{"compound": "GaAlO3", "space_group": "R-3, rhombohedral", "method": "DFT (PBE)", "volume [Å³/atom]": 10.1}
{"compound": "NbPS", "space_group": "C2/m, monoclinic", "expt.": "NbPS (Immm): volume = 16.08 Å³/atom (diffraction)", "method": "DFT (PBEsol)", "volume [Å³/atom]": 15.8}
{"compound": "Ag2CsCl2I", "space_group": "P2_1/m, monoclinic", "method": "PET-OMat-S (machine-learned potential)", "volume [Å³/atom]": 36.1}
{"compound": "W3Fe", "space_group": "Fm-3m, cubic", "method": "DFT (PBEsol)", "volume [Å³/atom]": 14.6}
{"compound": "HfO2", "space_group": "P4_2/nmc, tetragonal", "expt.": "HfO2 (P21/c): volume = 11.53 Å³/atom (diffraction)", "method": "DFT (r2SCAN)", "volume [Å³/atom]": 11.1}
{"compound": "Al2Ga2SbAs3", "space_group": "R3m, rhombohedral", "method": "DFT (PBE)", "volume [Å³/atom]": 25.3}
{"compound": "Li4CaPbTa4O14", "space_group": "Cmmm", "method": "MACE-MPA-0 (machine-learned potential)", "volume [Å³/atom]": 12.3}
{"compound": "CdZnTeSe", "space_group": "R3m", "method": "Stillinger-Weber (force field)", "volume [Å³/atom]": 27.8}
{"compound": "TiSiO4", "space_group": "C2", "method": "PET-OMat-S (machine-learned potential)", "remark": "doubtful", "volume [Å³/atom]": 19.1}
{"compound": "Pt2GeSi", "space_group": "Cm, monoclinic", "method": "DFT (LDA)", "volume [Å³/atom]": 15.3}
{"compound": "InAl2N3", "space_group": "Cm", "method": "DFT (PBEsol)", "volume [Å³/atom]": 12.0}
{"compound": "TiHfO4", "space_group": "P2_1, monoclinic", "method": "DFT (PBEsol)", "volume [Å³/atom]": 10.5}
{"compound": "Al5Co4Nb3", "space_group": "Pm, monoclinic", "method": "DFT (r2SCAN)", "volume [Å³/atom]": 13.8}
{"compound": "Cd2TeSe", "space_group": "P-4m2, tetragonal", "method": "bond-order (force field)", "volume [Å³/atom]": 30.6}
{"compound": "ZrS", "space_group": "P4/nmm, tetragonal", "expt.": "volume = 19.88 Å³/atom (diffraction)", "method": "DFT (LDA)", "volume [Å³/atom]": 16.9}
{"compound": "In3P2As", "space_group": "Imm2, orthorhombic", "method": "CHGNet 0.3.0 (machine-learned potential)", "volume [Å³/atom]": 27.5}
{"compound": "Ba2ZrRuO6", "space_group": "C2/m", "method": "MACE-MPA-0 (machine-learned potential)", "volume [Å³/atom]": 14.7}
{"compound": "Pd", "space_group": "Fm-3m", "expt.": "volume = 14.75 Å³/atom (diffraction)", "method": "SevenNet-l3i5 (machine-learned potential)", "volume [Å³/atom]": 15.5}
{"compound": "WSiGe", "space_group": "P3_212, trigonal", "method": "SevenNet-l3i5 (machine-learned potential)", "volume [Å³/atom]": 14.4}
{"compound": "Ni2GeSi", "space_group": "Pmn2_1, orthorhombic", "method": "SevenNet-l3i5 (machine-learned potential)", "volume [Å³/atom]": 12.9}
{"compound": "HfZrO4", "space_group": "Pc, monoclinic", "method": "DFT (r2SCAN)", "volume [Å³/atom]": 11.6}
{"compound": "LaSi2NbO8", "space_group": "I-4m2, tetragonal", "method": "BLYP", "volume [Å³/atom]": 12.5}
{"compound": "TiTaO4", "space_group": "Cmmm, orthorhombic", "method": "DFT (PBE)", "volume [Å³/atom]": 11.5}
{"compound": "SnZn4SiO8", "space_group": "F-43m, cubic", "method": "DFT (r2SCAN)", "volume [Å³/atom]": 10.6}
{"compound": "Zr4CaSrBa2O12", "space_group": "I4/mmm, tetragonal", "method": "SevenNet-0 (machine-learned potential)", "volume [Å³/atom]": 15.0}
{"compound": "PbSeO3", "space_group": "P2_1/m, monoclinic", "expt.": "volume = 16.00 Å³/atom (diffraction)", "method": "r2SCAN+rVV10", "volume [Å³/atom]": 15.5}
{"compound": "HgCs2S2", "space_group": "Pbam, orthorhombic", "method": "DFT (PBEsol)", "volume [Å³/atom]": 36.1}
{"compound": "Y2Si3N4O3", "space_group": "P-42_1m, tetragonal", "method": "MACE-MPA-0 (machine-learned potential)", "volume [Å³/atom]": 12.0}
{"compound": "Li3AlGa2O6", "space_group": "C2/m", "method": "DFT (PBEsol)", "volume [Å³/atom]": 8.6}
{"compound": "GaAl4P5", "space_group": "I-4", "method": "DFT (PBE)", "volume [Å³/atom]": 20.9}
{"compound": "SnSiO4", "space_group": "I4_1/a, tetragonal", "method": "DFT (PBE)", "volume [Å³/atom]": 10.1}
{"compound": "SnPb2GeSe4", "space_group": "P4/mmm", "method": "MACE-MPA-0 (machine-learned potential)", "volume [Å³/atom]": 27.9}